Calculated properties

According to HSE, Ru5Si4Zr (#123) has a V/N of 13.1 Å³/atom.
According to LDA (VWN), NiPt2 (#65) has a net spin moment of 0.30 μB/atom.
At the WC level, Ag3BiSe4 (Amm2) (remark: doubtful: it includes the strain energy of another functional's geometry) shows a total-energy difference E − E(ordered I-42m) of -20.18 meV atom⁻¹.
At the HSE06+D3 level, C4H10N4O2 (#2) (pressurized to 4 GPa) (remark: doubtful) shows a directional harmonic mean hole mass ⟨1/mh*⟩⁻¹ of 5.944 m_0.
According to GGA-PBEsol, Mg5FeNi2O8 (P4/mmm) (remark: not the ground state) has a V/N of 9.3 Å³/atom.
At the GGA-PBEsol level, Ir6NbTi5 (#71) shows a V/N of 14.7 Å³/atom.
At the GGA-PBEsol level, LiNbO3-type magnesium titanate (#161) (remark: without LO-TO splitting) shows a highest-frequency Γ mode without LO–TO splitting of 782 1/cm. As measured, MgTiO3 (R-3) has a highest zone-centre phonon of 714 cm⁻¹ (powder, 293 K, Raman spectroscopy).
According to r²SCAN, AgCu2 (Cmcm) (+3% shear strain between [100] and [010]) has a density of states N(E) averaged over approximately EF ± 0.2 eV of 0.291 states/eV per atom, a ΔE vs. the undeformed cell of 2.295 meV atom⁻¹ and a τ_shear of 1.793 GPa.
According to GGA-PBEsol, Co2Ge3Nb3W (#38) has a D_calc of 10.15 g/cc, a nearest-neighbor distance averaged over all atoms of 2.464 Å, a lattice parameter along the a axis of 3.605 Å, a b of 11.04 Å, a lattice parameter c of 6.563 Å and an average nearest-neighbor distance at the 11-coordinate Nb site of 2.801 Å.
According to r²SCAN, FePO4 (C2) has a net spin moment of 0.00 μB/atom.
According to r²SCAN+SOC, Mo15Ta (#221) (+1% (001) biaxial strain) has a density of states N(E) averaged over approximately EF ± 0.4 eV of 0.566 states/eV per atom.
According to r²SCAN, Ta3Ti2W3 (#71) (pressurized to 8 GPa) has a lattice parameter along the a axis of 3.197 Å, a b of 4.484 Å, a lattice parameter c of 18.14 Å, a D_calc of 15.20 g/cc, a nearest-neighbor distance averaged over all atoms of 2.704 Å and a shortest Ti–X distance (X in the first shell) of 2.655 Å.
At the HSE level, As2Cu2GeHf2Si (#115) shows a ΔEf of -0.63 eV per atom.
At the HSE level, Al5N3PAs (Imm2) shows a calculated band-gap energy of 0.53 eV.
At the rVV10 level, C6H16I2N2Pd (#15) (pressurized to 4 GPa) (remark: doubtful: the cell isn't fully relaxed) shows a V/N of 9.2 Å³/atom. Experimentally, C6H16I2N2Pd (C2/c) at ambient pressure has a volume of 10.84 Å³/atom (100 K, diffraction).
According to HSE06+D3(BJ), W2ReS3Se3 (Cm) has a calculated band-gap energy of 0.00 eV.
According to PET-OMat-S (machine-learned potential), AgCu3Zn4 (P4/mmm) (+1.5% uniaxial strain along [001]) has a V/N of 13.8 Å³/atom.
According to r²SCAN, rocksalt yttrium monosulfide has a V/N of 21.1 Å³/atom. When it is measured, the volume is 20.65 Å³/atom (diffraction).
According to DFT-LDA, CO2 (carbon dioxide) (#60) has a bulk modulus of 14 GPa. When CO2 (Pa-3) is measured, the bulk modulus is 6.35 GPa (150 K, adiabatic).
According to PBE0, NaBa2O6Br (Fm-3m) has a calculated band-gap energy of 3.29 eV.
According to GGA-PBEsol, Al6As6GaN (#8) (+2.4% [100] uniaxial strain) has a V/N of 20.7 Å³/atom.
According to GGA-PBEsol, Li2MoF6 (lithium hexafluoromolybdate(IV)) (#149) ((0001) biaxial strain, ε∥ = -1.5%, ε⊥ = 0) has a density of states N(E) averaged over approximately EF ± 0.2 eV of 0.857 states/eV per atom, a spin polarization around the Fermi energy of 100 %, a maximum atom-resolved spin moment of 1.676 μ_B, a ΔE vs. the undeformed cell of 2.818 meV atom⁻¹ and an average in-plane normal stress (+ tensile, − compressive) of -1.833 GPa.
According to DFT-LDA, Ta3Pb (I-42m) has a density of states N(E) averaged over approximately EF ± 0.4 eV of 0.607 states/eV per atom.
At the PET-OMAD-S (machine-learned potential) level, AsCuSe4 (#82) shows a ΔEf of 0.12 eV per atom.
At the optB88-vdW level, Sc7Pd2Te2 (Imm2) (remark: doubtful: it includes the strain energy of another functional's geometry) shows a ΔEf of -0.80 eV per atom.
At the GGA-PBEsol level, Ru2RhNiAl4 (P4mm) shows a ΔEf of -0.77 eV per atom.
According to WC, B2 MnPd (Pm-3m) (-3% biaxial strain in the (111) plane) (remark: not the ground state; doubtful) has an average vF of 4.780 10⁵ m/s.
At the GGA-PBEsol level, AgAlMg2Te4 (#121) (-0.5% (100) biaxial strain) shows a directional harmonic mean hole mass ⟨1/mh*⟩⁻¹ of 0.374 m_0, a ΔE vs. the undeformed cell of 0.204 meV atom⁻¹ and an average in-plane normal stress (+ tensile, − compressive) of -0.205 GPa.
At the r²SCAN+rVV10 level, C10H10Cl4N2Pt (#12) (pressurized to 3 GPa) shows a V/N of 10.2 Å³/atom. In experiments on C10H10Cl4N2Pt (C2/m) at ambient pressure, the volume is 11.74 Å³/atom (173 K, diffraction).
At the DFT-LDA level, MgMnIrPt (F-43m) (remark: not the ground state) shows a ΔEf of -0.23 eV per atom.
According to AM05, MgO3Ta (#63) has a density of states N(E) averaged over approximately EF ± 0.2 eV of 0.139 states/eV per atom.
At the MACE-MPA-0 (machine-learned potential) level, Ba4O8SnW (#123) (remark: without LO-TO splitting) shows a highest-frequency Γ mode without LO–TO splitting of 558 1/cm.